Simulation summary

At the rVV10 level, 3R-tungsten disulfide [R3m] (remark: doubtful) shows a phonon thermal conductivity along the c-axis at room temperature of 3.419 W m⁻¹ K⁻¹. When WS2 (P63/mmc) is measured, the thermal conductivity is 2.9 W/(m K) (along c, 295 K, frequency-domain thermoreflectance).
At the rVV10 level, copper(I) dicyanamide [Cmcm] (under biaxial strain of +1% in the (010) plane) (remark: doubtful: it relaxed to a cell whose proportions differ from the given one's by over 8%) shows an energy relative to the unstrained structure of 0.397 meV/atom and a mean in-plane stress σ∥ (positive = tensile) of 0.587 GPa.